{"compound": "AlHgNO", "space_group": "Pmma, orthorhombic", "method": "r²SCAN", "formation enthalpy [eV atom⁻¹]": -1.22}
{"compound": "Al5Sb3Se3", "space_group": "Pmm2", "system": "+2.4% uniaxial strain along [010]", "method": "RS-DDH", "calculated E_g [eV]": 1.49}
{"compound": "CuCoPtPd", "space_group": "Pmmm", "method": "r2SCAN-L", "remark": "doubtful: it includes the strain energy of another functional's geometry", "formation enthalpy [eV atom⁻¹]": -0.01}
{"compound": "C4H5BrClN3", "space_group": "P-1, triclinic", "method": "r2SCAN+D3(BJ)", "volume per atom [Å³/atom]": 11.8, "observed": "volume 11.97 Å³/atom (158 K, diffraction)"}
{"compound": "Cd2Mg3S3Se2", "space_group": "Imm2, orthorhombic", "method": "GGA-PBEsol", "volume per atom [Å³/atom]": 24.7}
{"compound": "Bi2OZn4", "space_group": "I4/mmm, tetragonal", "method": "GGA-PBEsol", "formation enthalpy [eV atom⁻¹]": -0.10}
{"compound": "AsIrZr", "space_group": "P4/nmm, tetragonal", "method": "DFT-LDA", "remark": "doubtful: it includes the strain energy of another functional's geometry", "formation enthalpy [eV atom⁻¹]": -0.44}
{"compound": "CSn13", "space_group": "I-4m2, tetragonal", "system": "P = 4 GPa", "method": "r²SCAN", "volume per atom [Å³/atom]": 30.0}